Calculated properties

Calculations on BaPtIrGe₂ (I-4m2) with r2SCAN+SOC yield an atomic volume of 21.9 Å3/atom.

Calculations on SrAlPt₂Sn (I-4m2) with DFT-PBEsol yield an atomic volume of 21.2 Å3/atom.

With PET-OMAD-S (machine-learned potential), we obtain for GaCu3 (Pm-3m) an atomic volume of 12.0 Å3/atom.

Calculations on cubic aluminum arsenide (at 6 gigapascals) with SCAN yield an atomic volume of 21.3 Å3/atom. As measured, AlAs (F-43m) at ambient pressure has a volume of 22.67 Å³/atom (diffraction).

With PET-OMAD-S (machine-learned potential), we obtain for La₂Ag₂O₅ (C2/m) (at 2 gigapascals) an atomic volume of 14.7 Å3/atom.

Calculations on CaC₆ (R-3m) with r2SCAN+SOC yield an atomic volume of 10.3 Å3/atom.

Calculations on Ga3Al2AsSb4 (Imm2) with DFT (LDA) yield an atomic volume of 27.2 Å3/atom.

Calculations on YAlC (Cmcm) with AM05 yield an atomic volume of 15.9 Å3/atom.

Calculations on Sn₂GeSi₅ (P3m1) (-1.6% isotropic strain within the (0001) plane) with DFT-r2SCAN yield an atomic volume of 23.2 Å3/atom.

Calculations on hcp cobalt (-2% uniaxial deformation along [1-100]) with mBEEF (remark: doubtful: this method may have relaxed the cell to another structure than the given one) yield an atomic volume of 11.4 Å3/atom. When unstrained Co (P63/mmc) is measured, the volume is 11.08 Å³/atom (diffraction).

Calculations on CsLuS₂ (P6₃/mmc) with r2SCAN+D3(BJ)-ATM yield an atomic volume of 27.4 Å3/atom.

Calculations on Ti₂Ru₃IrAl₂ (I-4m2) with DFT-HSE06 yield an atomic volume of 13.7 Å3/atom.

Calculations on Zr₆Al₂GaN₃ (C2/m) with DFT-r2SCAN yield an atomic volume of 16.3 Å3/atom.

Calculations on Ca₂Pd₃Sn₂ (R3m) with r2SCAN+D3(BJ) yield an atomic volume of 20.9 Å3/atom.

With DFT-r2SCAN, we obtain for Bi₂Ge₂O₇ (C2/m) an atomic volume of 14.7 Å3/atom.

With HSEsol, we obtain for PdSn₂ (Fm-3m) an atomic volume of 21.9 Å3/atom. Experimentally, PdSn2 (I41/acd) has a volume of 21.37 Å³/atom (diffraction).